Computed values

Task: estimate the PBE+D3(BJ) result for a two-dimensional crystal of S2Ta in No. 166 (1 layer).
Answer: E_vac − E_F 5.0 eV
Experiment gives S2Ta (P63/mmc) a work function of 5.6 eV.

Task: estimate the PBE result for a (001)-oriented film of Ag2Li (about 14 Å thick ({0001} on the underlying hexagonal axes), with Cu for the outermost Ag).
Answer: E_vac − E_F 3.5 eV

Task: estimate the PBEsol result for the (110) surface of VCoSi in F-43m (9.5 Å film).
Answer: E_vac − E_F 4.5 eV

Q: What does PBE give for Al3AuLa(100) in No. 107 (4.4 Å film)?
A: The E_vac − E_F is 4.1 eV.

Q: What does PBE give for Be2CaGe2(100) in No. 129 (4.0 Å film)?
A: The E_vac − E_F is 3.8 eV.

Q: What does PBEsol give for 3R-CaSi2(10-11) in No. 166 (6.5 Å film)?
A: The E_vac − E_F is 4.0 eV.

Q: What does optB86b-vdW give for a two-dimensional crystal of Nb2STe3 (remark: doubtful)?
A: The E_vac − E_F is 5.1 eV.

Q: What does PBEsol give for Hf4N3(100) in No. 139 (11.2 Å film)?
A: The E_vac − E_F is 2.9 eV.

Task: estimate the r2SCAN result for Ge2NiRu(010) in No. 31 (16.8 Å film).
Answer: E_vac − E_F 4.5 eV

Q: What does PBE give for AlMo3(010) in No. 71 (8.8 Å film)?
A: The E_vac − E_F is 4.7 eV.

Task: estimate the PBEsol result for the (11-20) surface of PbSiGe2 in R3m (6.3 Å film).
Answer: E_vac − E_F 4.7 eV

Q: What does PBE+U give for a sheet of V2CO2 in I-4m2 (3 layers) (remark: doubtful)?
A: The E_vac − E_F is 5.6 eV.